NbMo2B6 in R-3m
functional: DFT (PBEsol)
ρ: 7.323 g cm⁻³
mean nearest-neighbor separation: 1.948 angstrom
unit-cell edge length a: 5.292 angstrom
unit-cell edge length c: 9.806 angstrom
Nb–neighbour distance averaged over the 12 closest atoms: 2.413 angstrom
Mo–neighbour distance averaged over the 12 closest atoms: 2.403 angstrom

TiNiSb in F-43m
functional: DFT (PBEsol)
ρ: 7.488 g cm⁻³
mean nearest-neighbor separation: 2.543 angstrom
unit-cell edge length a: 5.873 angstrom
average Ni-site bond length (8 nearest neighbors): 2.543 angstrom
experimental value: a = 5.872 Å (diffraction)